| Crystal | Symmetry | Method | Bulk modulus [GPa] | lab value |
|---|---|---|---|---|
| Ta2Si | Pnma | r2SCAN meta-GGA | 221 | - |
| cotunnite-type BaCl2 | - | r2SCAN meta-GGA | 33 | bulk modulus = 47.2 GPa |
| Hf3TaN4 | Pm-3m | r2SCAN meta-GGA | 298 | - |
| Cd15TaO8Te8 | P1 | r2SCAN meta-GGA | 46 | - |
| SrPd2In | P6_3/mmc | r2SCAN meta-GGA | 50 | - |
| Li5GaGe2O8 | P21 | r2SCAN meta-GGA | 80 | - |
| LaPO4 | P2_1/c | r2SCAN+rVV10 | 122 | bulk modulus = 117 GPa (polycrystal) |
| orthorhombic BiNbO4 | - | r2SCAN+rVV10 | 95 | - |
| CsIn3O5 | Pnma | r2SCAN meta-GGA | 88 | - |
| Na8Si7O18 | R-3m | r2SCAN meta-GGA | 131 | - |
| MgPt5Si | P4/mmm | r2SCAN meta-GGA | 212 | - |
| Dy2InGe2 | P4/mbm | r2SCAN meta-GGA | 76 | - |
| CsKGeS3 | C2/m | r2SCAN+rVV10 | 20 | - |
| Hf4C2O | C2/m | r2SCAN meta-GGA | 193 | - |
| NaCrO(AsO4) | C2/c | r2SCAN meta-GGA | 106 | - |
| orthorhombic LaTiO3 | - | r2SCAN meta-GGA | 170 | - |